formula  space group  system  functional  result  measured
CaPdF6  Fm-3m, no. 225  (111) biaxial strain, ε = +1%  LC-ωPBE  calculated smallest direct gap 10.18 eV  -
BaMg2As2O8  R-3, no. 148  -  evGW@r2SCAN  calculated smallest direct gap 7.591 eV  -
Al4GeO8  C2/m, no. 12  uniaxial strain ε = +2% along [100]  r²SCAN  calculated smallest direct gap 4.830 eV  -
Ca3SiF2  Cmcm  -  HSE06  calculated smallest direct gap 1.623 eV; shear modulus (Hill average) 27.39 GPa; Young's modulus (Hill average) 68.53 GPa; Poisson's ratio (Hill average) 0.251; longitudinal speed of sound in a polycrystal 5.871 km/s; transverse speed of sound in a polycrystal 3.385 km/s  -
bismuth oxyselenide (Bi2O2Se)  I4/mmm, no. 139  uniaxial strain ε = -1% along [100]  PBEsol  calculated smallest direct gap 1.408 eV  -
magnesium gallium selenide (MgGa2Se4)  P-42m, no. 111  -  PBEsol+D3(BJ)  calculated smallest direct gap 1.332 eV  MgGa2Se4 (defect chalcopyrite-like, tetragonal, I-4): band gap 2.96 eV (powder, 300 K, UV-Vis-NIR diffuse reflectance)
SrAg2PbCl6  R-3, no. 148  -  r2SCAN+rVV10  calculated smallest direct gap 3.887 eV  -
NiAs-type MgTe  P63/mmc  -  GW (G₀W₀@r2SCAN)  calculated smallest direct gap 3.287 eV  MgTe (F-43m): band gap 3.6 eV
RbAgCaH4  I4mm, no. 107  -  BLYP  calculated smallest direct gap 2.255 eV  -
Ca4N2ClI  P-6m2, no. 187  pressurized to 2 GPa  TPSSh  calculated smallest direct gap 3.247 eV  -
ordered In0.5Ga0.5N  P2/m, no. 10  -  HSE06  calculated smallest direct gap 1.726 eV  In0.5Ga0.5N (alloy, wurtzite, P63mc): band gap 1.75 eV (film, 295 K, optical absorption)
RbIF  I4/mmm  -  DD-RSH-CAM  calculated smallest direct gap 4.505 eV  -
AlAsO4  I-4  +3% biaxial strain in the (001) plane, other dimensions held  DD-r2SCANH  calculated smallest direct gap 9.361 eV  -
GaAl2N3  P-3m1, no. 164  strained +3.6% in shear between [0001] and [1-100]  DD-r2SCANH  calculated smallest direct gap 5.877 eV  GaAl2N3 (alloy, P63mc): band gap 4.87 eV (film, optical transmittance and reflectance)
silver aluminum disulfide (AgAlS2)  P3m1, no. 156  (11-20) biaxial strain, ε = +1.5%  PBEsol  calculated smallest direct gap 1.706 eV  unstrained AgAlS2 (chalcopyrite, I-42d): band gap 3.13 eV
InAl4Sb5  Cm  on the lattice of GaAl4Sb5  r²SCAN  calculated smallest direct gap 1.627 eV  -
bismuth tantalate (BiTaO4)  Cmc2_1, no. 36  -  PBEsol  calculated smallest direct gap 3.188 eV  BiTaO4 (P-1): band gap 2.77 eV (powder, UV-visible diffuse reflectance)
HfSnO4  C2/m, no. 12  -  r²SCAN  calculated smallest direct gap 3.787 eV  -
chalcopyrite AIS  I-42d, no. 122  strained +4.5% in shear between [100] and [001]  B3LYP  calculated smallest direct gap 1.682 eV; energy relative to the unstrained cell 4.190 meV/atom; shear stress 1.142 GPa  unstrained AgInS2 (chalcopyrite, I-42d): band gap 1.88 eV (300 K, direct)
RbNa2Sc3S6  Cm  -  HSE06  calculated smallest direct gap 3.384 eV  -
GaAl4As4Sb  I-4m2, no. 119  -  HSE06  calculated smallest direct gap 1.620 eV  -
β-lutetium pyrosilicate  -  (100) biaxial strain, ε = +3%  PBEsol  calculated smallest direct gap 4.553 eV  unstrained Lu2Si2O7 (C2/m): optical gap 7.15 eV (10 K, exciton peak in synchrotron VUV luminescence excitation)
Cd3GeI8  R-3m, no. 166  -  TPSS  calculated smallest direct gap 2.380 eV  -
silicon carbide (SiC)  Imm2, no. 44  (001) biaxial strain, ε = +3%  SCAN0  calculated smallest direct gap 3.268 eV  unstrained SiC (cubic, F-43m): smallest direct gap 6.0 eV (300 K)